Simulation summary

orthorhombic Cs2PbSnI6 (space group #26), +1.5% biaxial strain parallel to (001) | HSE06@PBE | theoretical band gap: 2.65 eV [experimental value: Cs2PbSnI6 (alloy, Pnma): band gap = 1.35 eV (film, optical absorption onset)]